Simulation summary

Q: What does r2SCAN meta-GGA give for powellite (calcium molybdate) (under biaxial strain of +2% in the (001) plane)?
A: The volume per atom is 13.3 Å³/atom.
In the lab, unstrained CaMoO4 (I41/a) shows a volume of 12.98 Å³/atom (diffraction).